DFT results

SrWF6 (P312) | r2SCAN meta-GGA | wavenumber of the lowest-lying optical phonon at the Brillouin zone centre (negative if imaginary) 45.58 1/cm
In2PAs (C2/m) | r2SCAN meta-GGA (remark: without LO-TO splitting) | highest phonon wavenumber at q = 0 (without LO–TO splitting) 446 1/cm
BaLa2O4 (Fd-3m) | r2SCAN+D3(BJ)-ATM | volume per atom 20.5 Å^3/atom
Ti3Ni2Ga (P4/mmm), using the Sc3Ni2Ga cell parameters | AM05+SOC | magnetic moment 0.18 μ_B/atom
Ga5P4Bi (R3m) | SevenNet-0 (machine-learned potential) | E_form -0.29 eV per atom
AuAlSe2 (I-42d) | r2SCAN meta-GGA (remark: without LO-TO splitting) | highest phonon wavenumber at q = 0 (without LO–TO splitting) 350 1/cm
enargite (Cu3AsS4), -0.5% isotropic strain within the (100) plane | r2SCAN meta-GGA | lattice parameter a 7.404 angstrom | length of lattice vector b 6.375 angstrom | c 6.096 angstrom | crystal density 4.545 g/cm^3 | mean nearest-neighbour distance 2.252 angstrom | shortest S–X distance (X in the first shell) 2.233 angstrom; vs experiment: Cu3AsS4 (Pmn21): a = 7.426, b = 6.452, c = 6.163 Å (diffraction, on the paper's own axes); unstrained Cu3AsS4 (enargite, Pmn21): density = 4.5 g/cm³ (specific gravity)
cubic InN, -1.6% isotropic strain within the (001) plane | GFN1-xTB (tight binding) | volume per atom 17.2 Å^3/atom; vs experiment: unstrained InN (P63mc): volume = 15.39 Å³/atom (diffraction)
HgNO2 (P21/c), under 3 GPa | DD-RSH-CAM+SOC | computed direct gap Eg,dir 3.282 eV
Rb2LiTlCl6 (Fm-3m) | r2SCAN+D4 | static dielectric constant 13.3
Ca2AgCuAs2 (P-6m2) | r2SCAN0 | volume per atom 21.2 Å^3/atom
coesite (SiO2), +0.5% isotropic strain within the (010) plane | r2SCAN meta-GGA | longest Si–neighbour distance in the first coordination sphere 1.624 angstrom | strain along the (010) plane normal -0.237 %
CaPd2AsP3 (Imm2), +1.2% isotropic strain within the (001) plane | BEEF-vdW | volume per atom 21.0 Å^3/atom
Ti3Ir2NiAl3 (P-62m), +4.5% isotropic strain within the (0001) plane | MACE-MPA-0 (machine-learned potential) (remark: without LO-TO splitting) | highest phonon wavenumber at q = 0 (without LO–TO splitting) 266 1/cm
BaCaIrAgN (Imma) | BEEF-vdW | volume per atom 23.3 Å^3/atom
LaLu2Cu (P4mm) | SevenNet-l3i5 (machine-learned potential) | C44 15.42 GPa | ν_VRH 0.344 | polycrystalline longitudinal sound velocity 2.888 km/s | speed of sound (shear waves, polycrystal) 1.407 km/s | Debye temperature from elastic constants 156.8 K
RbKNaAs (P63mc) | BLYP | bulk modulus B 10 GPa
A15 Ti3Au | r2SCAN+D3(BJ)-ATM | volume per atom 16.3 Å^3/atom; vs experiment: volume = 16.54 Å³/atom (diffraction)
tetragonal CoFe | r2SCAN+rVV10 | electronic DOS in a window of about ±0.4 eV centered on the Fermi energy 0.997 states/eV per atom | electron spin polarization in an energy window around EF -21.22 % | highest spin magnetic moment among all atomic sites 2.996 μ_B; vs experiment: CoFe (ordered CsCl type, Pm-3m): ordered moment = 3.05 μB (for Fe, approximate)
AuAlS2 (R-3m), +1% isotropic strain within the (0001) plane | HSE06 hybrid DFT | computed Eg 2.53 eV
Zr4Se7S (Cm) | BEEF-vdW | E_form -1.38 eV per atom
Ba2AlAsO6 (Fm-3m) | DFT (PBEsol) (remark: doubtful) | ⟨ε∞⟩ 5.259 | zero-frequency electronic refractive index (directional average) 2.293
CaAgAs (I4/mmm), using the CaLiAs cell parameters | DFT (PBEsol) | mean nearest-neighbour distance 2.862 angstrom | mean Ag-site bond distance (CN = 8) 2.856 angstrom
ordered Zr0.5Ti0.5C (P-3m1) | PET-OMat-S (machine-learned potential) (remark: without LO-TO splitting) | highest phonon wavenumber at q = 0 (without LO–TO splitting) 612 1/cm
Cd3Zn3S2Se4 (P3m1) | r2SCAN meta-GGA | average electron effective mass 0.13 m₀
LiBaSeH (P4/nmm) | r2SCAN meta-GGA | volume per atom 23.4 Å^3/atom
CaAsH (P21/m) | PET-OMat-S (machine-learned potential) (remark: without LO-TO splitting) | highest phonon wavenumber at q = 0 (without LO–TO splitting) 1870 1/cm
Ir4CuPd5 (P2/m) | LAK | electronic DOS in a window of about ±0.4 eV centered on the Fermi energy 1.014 states/eV per atom
CdGaAlSSe3 (P1) | HSE12 (remark: without LO-TO splitting) | highest phonon wavenumber at q = 0 (without LO–TO splitting) 422 1/cm
Cd3HgSTe3 (Pm) | PET-OMat-S (machine-learned potential) | shear modulus (VRH average) 13.53 GPa | Hill-averaged Young's modulus 36.19 GPa | ν_VRH 0.337 | polycrystalline longitudinal sound velocity 3.068 km/s | speed of sound (shear waves, polycrystal) 1.520 km/s | Debye temperature from elastic constants 157.1 K
LaIr2B2N (I4/mmm) | r2SCAN meta-GGA | lattice parameter a 3.893 angstrom | c 10.13 angstrom | crystal density 12.09 g/cm^3 | mean nearest-neighbour distance 1.936 angstrom | shortest N–X distance (X in the first shell) 1.478 angstrom | longest N–neighbour distance in the first coordination sphere 1.478 angstrom
VAsO5 (P4/nmm) | r2SCAN meta-GGA | computed direct gap Eg,dir 2.392 eV